DFT results

SrBiO3 (P21/c) was studied in r²SCAN+rVV10, where its mean atomic volume equals 15.4 Å3/atom. As measured, it has a volume of 15.38 Å³/atom (diffraction). A neutral N monovacancy in Ca2LaSnN (P4/mmm, No. 123) (N-rich conditions) was studied in DFT-r2SCAN, where its E_form equals 3.53 eV. Bi8NiAl7(BO3)16 (C2) was studied in DFT-r2SCAN, where its ρ_calc equals 4.41 g/cm³, its decomposition energy (negative if stable) equals 40 meV atom⁻¹ and its atomisation energy per atom equals 5.92 eV atom⁻¹. Ca2YBiO6 (R3, No. 146) was studied in DFT-r2SCAN, where its heat of formation equals -2.67 eV atom⁻¹. Within DD-r²SCANH with spin-orbit coupling, Sr3CaO4 (Pm-3m, No. 221) is found to have a computed Eg of 6.20 eV. Within DFT-r2SCAN, RaSr23Zr4O32 (Cmmm, No. 65) is found to have a mean atomic volume of 17.6 Å3/atom. Within the study of a defect (r²SCAN, along one configuration coordinate), Mn on Fe's site in marcasite FeTe2 (Pnnm) is found to have a room-temperature linewidth of the acceptor emission band of 0.17 eV. a (10-13)-oriented Hf2TiN surface (P63/mmc, No. 194) was studied in DFT-r2SCAN, where its workfunction equals 4.06 eV. Within DFT-r2SCAN, Cd3Ta2O8 (C2/c, No. 15) is found to have a heat of formation of -2.27 eV atom⁻¹. The (110) surface of Ba(ClO3)2·H2O (C2/c) was studied in DD-RSH-CAM, as a correction to r²SCAN+rVV10 (remark: about 0.3 eV more on a face of like energy), where its ionization energy (IE) calculated with the DD-RSH-CAM hybrid functional equals 9.80 eV and its DD-RSH-CAM electron affinity equals -0.11 eV. Within DFT-HSE06, AgScSe2 (P-3m1) is found to have a mean atomic volume of 21.9 Å3/atom. Within r²SCAN+rVV10, a (001)-oriented CaYBiSe4 surface (Pnma, No. 62) is found to have a surface energy of 0.46 J/m2. PtGa8Ge3Br32 (C2/m, No. 12) was studied in rev-vdW-DF2, where its max. atomic moment equals 1.05 Bohr magnetons and its Js equals 0.02 T. a (10-1)-oriented Sc6Se5 surface (C2/m, No. 12) was studied in r²SCAN+rVV10, where its surface energy equals 0.62 J/m2. DyMnAl (Imma, No. 74) was studied in DFT-r2SCAN, where its rms group velocity of electrons at the Fermi energy equals 3.59 10⁵ m/s, its ħω_p,a equals 3.53 eV, its ωp,b equals 3.64 eV and its c-axis plasma energy ħω_p equals 3.89 eV. Within DFT-HSE06, CoIrSb4C6O6F26 (P1, No. 1) is found to have a computed minimum direct energy gap of 4.13 eV.